Computed values

Calculations on a 2D slab of Sc2Ge2Se5 in P-3m1 (2-layer stack) with HSE06 hybrid DFT yield a calculated minimum direct energy gap of 1.335 eV.
Calculations on the (11-20) surface of GaVC2 in P63mc (4.9 Å film) with PET-MAD-S 1.6 (machine-learned potential) yield a surface formation energy of 1.9 J/m².
With bond-order (force field), we obtain for ordered Cd0.5Zn0.5Te in R3m a volume of 31 Å^3/atom.
With PET-OMAD-S (machine-learned potential), we obtain for the 2H-AlN(11-20) surface (6.3-Å-thick slab) a surface formation energy of 2.3 J/m².
With MACE-MPA-0 (machine-learned potential), we obtain for Al2ZnO4 spinel in Fd-3m a volume of 10 Å^3/atom. In experiments on it, the volume is 9.46 Å³/atom (diffraction).
Calculations on a neutral vacant cobalt site (14-fold site) in Sr2Co2O5 in P4/mmm (36-atom supercell, elemental reference states) with SCAN (remark: doubtful: it includes the strain energy of another functional's geometry) yield a defect formation energy of 3.3 eV.
Calculations on Zr2NbSiN2 in Cm with DFT (PBEsol) yield a density of states N(E) averaged over approximately EF ± 0.4 eV of 0.438 states/eV per atom.
Calculations on Cu3O4 in Fd-3m with DFT (PBE) yield a volume of 10 Å^3/atom.
Calculations on the HInO2(100) surface in Pmn21 (6.5-Å-thick slab) with DFT-LDA yield a surface formation energy of 1.4 J/m².
Calculations on SnSi3C4 in R3m with DFT (PBE) yield a formation energy per atom of 0.1 eV/atom.
With DFT (PBE), we obtain for the Nb4V2C3(110) surface in C2/m (12.0-Å-thick slab) an electron work function of 3.2 eV.
Calculations on a sheet of Bi2Sb4Se6Te3 in C2/m (2 layers) with PBEsol+D3(BJ) yield a directionally averaged hole effective mass (harmonic mean) of 0.312 m₀.